DFT results

According to MACE-MPA-0 (machine-learned potential), scandium vanadium silicide (ScVSi2) (space group Pmma, no. 51) (5 GPa) has a volume per atom of 14.2 Å³/atom.

According to LAK, Y2AsPO8 (space group I-4m2, no. 119) has a volume per atom of 12.8 Å³/atom.

At the PET-OMat-S (machine-learned potential) level, ordered PbHf0.5Zr0.5O3 (space group P4/mmm, no. 123) (8 GPa) shows a volume per atom of 13.9 Å³/atom.

According to Vashishta (force field), high quartz (SiO2) (4 GPa) has a volume per atom of 12.4 Å³/atom. In experiments on SiO2 (P6222) at ambient pressure, the volume is 13.23 Å³/atom (diffraction).

According to DFT (r2SCAN), ordered Sn0.125Ge0.875 (space group Amm2, no. 38) has a volume per atom of 24.4 Å³/atom.

According to PET-MAD-S 1.6 (machine-learned potential), tantalum germanide (TaGe) (space group F-43m, no. 216) has a volume per atom of 24.5 Å³/atom.

According to rigid-ion Morse (force field), calcium zinc oxide (CaZnO2) (space group P3m1, no. 156) (under biaxial strain of +1% in the (0001) plane) has a volume per atom of 11.4 Å³/atom.

According to SevenNet-0 (machine-learned potential), LaLuO3 (space group P-3m1) has a volume per atom of 14.5 Å³/atom.

At the DFT (PBE) level, tungsten vanadium carbide (WVC2) (space group Pmm2, no. 25) (under biaxial strain of -1.5% in the (100) plane) shows a volume per atom of 9.7 Å³/atom.

According to DFT (PBEsol), Ba3ZrNb2O9 (space group P4/mmm) has a volume per atom of 13.9 Å³/atom.

At the PBE+D3(BJ) level, CeOSe (space group F-43m) shows a volume per atom of 20.5 Å³/atom.

At the DFT (PBEsol) level, ordered InGa0.5Al0.5Se3 (space group R3, no. 146) (uniaxial [0001] strain of +1.5%) shows a volume per atom of 23.2 Å³/atom.